Simulation summary

L10 ZnPt, in the unit cell of MnPt / HSE06 / calculated energy band gap: 0.00 eV
orthorhombic Hf3GeO8 (Pmmm) / LDA / calculated energy band gap: 1.50 eV
tetragonal BaMn2Sb2 (I4/mmm), +1% uniaxial deformation along [100] / vdW-DF-C09 (remark: not the ground state) / calculated energy band gap: 0.00 eV; vs observed: unstrained BaMn2Sb2 (tetragonal ThCr2Si2-type, I4/mmm): band gap 0.41 eV (four-probe electrical resistivity)
Bi2Sn2O7 (C2/m), at 12 GPa / evGW0@PBEsol / calculated energy band gap: 2.83 eV; vs observed: Bi2Sn2O7 (phase not stated) at ambient pressure: optical gap 2.75 eV (Tauc plot, hydrothermal powder, UV-vis diffuse reflectance)
orthorhombic Ti3C2N (Immm) / HSE06 / calculated energy band gap: 0.00 eV
monoclinic BeZn4Se2Te3 (Cm), pressurized to 1 GPa / evGW0@r²SCAN / calculated energy band gap: 2.68 eV
tetragonal Sr2SeTe (P4/mmm) / PBEsol / calculated energy band gap: 1.71 eV
orthorhombic LaGeN2F (Cmcm), -0.8% uniaxial deformation along [100] / PBEsol+D3 / calculated energy band gap: 1.24 eV